Within PBE, Mg3Al in Pm-3m is found to have a K_0 of 46 GPa. Within MACE-MPA-0 (machine-learned potential), Ag4CuNiSb2 in Pmm2 is found to have a K_0 of 85 GPa. Experiment gives GaTe (P63/mmc) a smallest direct gap of 1.45 eV (film, optical transmission). hexagonal GaTe was studied in PBE0@PBE, where its theoretical minimum direct band gap equals 1.766 eV. Within PET-OMat-S (machine-learned potential), TiCoAl2 in R3m is found to have a shear modulus (VRH average) of 19.59 GPa, an E_VRH of 55.31 GPa, an elastic constant C11 of 117.2 GPa, an elastic constant C12 of 93.86 GPa, an elastic constant C13 of 81.57 GPa and an elastic constant C33 of 218.8 GPa. Ni3Sn2Sb2 in C2/m ((001) biaxial strain, ε = -1%) was studied in PBE, where its DOS within ~0.2 eV of E_F equals 0.440 states/eV per atom, its E(ε) − E(0) equals 1.818 meV per atom and its mean biaxial stress (tension positive) equals -1.561 GPa. LaScO3 in P3m1 was studied in WC, where its directional harmonic mean hole mass ⟨1/m_h*⟩⁻¹ equals 1.890 mₑ. Ti2ZrNbGe2Si6 in C222 (+0.8% biaxial strain in the (010) plane) was studied in r2SCAN, where its volume per atom equals 15 Å³/atom. MoAg in Pm-3m was studied in LDA, where its DOS within ~0.2 eV of E_F equals 1.297 states/eV per atom and its relative total energy (Cmmm phase taken as zero) equals 450.1 meV per atom. A 2D sheet of SnSSe was studied in PBE (remark: doubtful), where its E_vac − E_CBM equals 5.4 eV. As measured, unstrained YCo5 (P6/mmm) has a volume of 13.88 Å³/atom (diffraction). Within r2SCAN, CaCu5-type YCo5 ((0001) biaxial strain, ε = -1.5%) is found to have a volume per atom of 14 Å³/atom. Within HSE06, Zn3SeTe2 in P3m1 is found to have a theoretical E_gap of 1.5 eV. GeBi2Se2Te2 in I-4m2 was studied in PBE, where its volume per atom equals 32 Å³/atom. Within PBE, LuSiGeNbO8 in I-4m2 (at a pressure of 2 GPa) (remark: without LO-TO splitting) is found to have a top zone-centre optical mode of 1013 1/cm. In the lab, unstrained Fe (Im-3m) shows a saturation moment per atom of 2.22 μB (from saturation magnetisation). Within PBE, Fe in Im-3m ((001) biaxial strain, ε = +1.6%) is found to have a net magnetic moment μ of 2.1 μ_B/atom. W2Se3Te in P3m1 was studied in rev-vdW-DF2, where its theoretical E_gap equals 0.8 eV. Cd2SeTe in P3m1 ((0001) biaxial strain, ε = +1.5%) was studied in PET-OMat-S (machine-learned potential), where its volume per atom equals 34 Å³/atom.